First-principles data

r2SCAN+U predicts that AgUF6 [R-3] has a volume of 17.7 Å³ per atom.
In experiments on Ti3Al (P63/mmc), the shear modulus is 59 GPa and the Young's modulus is 145 GPa (α2). PBE predicts that Ti3Al [P63/mmc] has a shear modulus of 61 GPa and a Young's modulus of 155 GPa.
r2SCAN predicts that Ca₂ReTcO₆ [P2₁, no. 4] has a density of 6.83 g/cm³ and a cohesive energy of 5.84 eV/atom.
r2SCAN gives CsKSn₂ [C2/c, no. 15] a calculated least direct gap of 1.27 eV.